ordered Hf0.2Ti0.8S2 [P-3m1, No. 164], V_{Ti}× center (site 1 of 2), cell size N_atoms = 45
functional: HSE06+D3(BJ)
calculated width of the largest electronic gap close to E_F: 0.824 eV
calculated highest occupied to lowest unoccupied eigenvalue gap: 0.824 eV

Ag4GeSb3Te8 [R-3m, No. 166], Ge_{Te}× center (next to 3 Ag and 3 Sb), cell size N_atoms = 32
functional: r2SCAN-L
N(E) within ~0.4 eV of E_F: 0.364 states/eV per atom

RuRh4Al5 [P4/mmm], Pd substituting for Ru, 1 in 4
functional: r²SCAN
lattice parameter along the a axis: 2.981 angstrom
unit-cell edge length c: 14.89 angstrom
mean dopant–neighbour distance over the 8 closest atoms: 2.604 angstrom
ΔV/V (per-atom volumes): 0.197 %

Sn5Ge7 [P3, No. 143], Ga_{Sn} center (next to 1 Ge and 3 Sn), on 1 of 15 sublattice sites
functional: r2SCAN+SOC
N(E) within ~0.4 eV of E_F: 0.116 states/eV per atom

LaIrRhSb2 [P4/nmm], neutral Sb-on-Rh antisite, 30-atom cell
functional: r²SCAN
N(E) within ~0.4 eV of E_F: 0.464 states/eV per atom

Al3CuCo2(101) [P4/mmm, No. 123], 5.4 Å thick layer
functional: GGA-PBEsol
N(E) within ~0.2 eV of E_F: 0.690 states/eV per atom
spin polarisation of the electronic states near the Fermi level: -18.42 %
largest single-site spin moment (m_max): 0.755 μB

Mo3TaGe4Si4 [Pm, No. 6]
functional: r²SCAN
heat of formation: -0.27 eV per atom

GaZnCu2Te4 [I-42m, No. 121]
functional: GGA-PBEsol
N(E) within ~0.4 eV of E_F: 0.422 states/eV per atom

Ag2N2C2SO [Pm, No. 6]
functional: r2SCAN+D3(BJ)
remark: doubtful: two programs disagree under rev-vdW-DF2
unit cell dimension b: 6.358 angstrom

SnZnCu2S4 [I-42m, No. 121], Lu_{Sn} center, on 1 of 4 sublattice sites
functional: GGA-PBEsol
lattice parameter along the a axis: 5.389 angstrom
unit-cell edge length c: 10.77 angstrom
mean dopant–neighbour distance over the 4 closest atoms: 2.518 angstrom
ΔV/V (per-atom volumes): 0.588 %

ZnAg2Sr(11-20) [R3m, No. 160], 9.1 Å thick layer
functional: r²SCAN
calculated VBM–CBM gap: 0.00 eV

CuPd4 [I4/mmm, No. 139]
functional: r²SCAN
mean atomic volume: 14.3 A^3/atom

SnAlBaH [P3m1, No. 156]
functional: PET-OMat-S (machine-learned potential)
heat of formation: -0.50 eV per atom

Cu2Rh5Mn [I4/mmm, No. 139], Rh_{Mn}× center, supercell size: 32 atoms, reference: pure elements
functional: LDA
remark: doubtful: it includes the strain energy of another functional's geometry
formation energy: 0.14 eV

ordered W0.5Mo0.5S1.5Se0.5 [P-6m2, No. 187], Ti_{W} center (site 2 of 2), on 1 of 6 sublattice sites
functional: rVV10
remark: doubtful
net magnetic moment of the simulation cell (spin only): 0.241 μB
largest single-site spin moment (m_max): 0.063 μB

Mo2S3Se [Pmc21]
functional: N12-SX
calculated VBM–CBM gap: 1.52 eV
experiment: Mo2S3Se (alloy, P63/mmc): optical gap = 1.79 eV (1 layer, photoluminescence)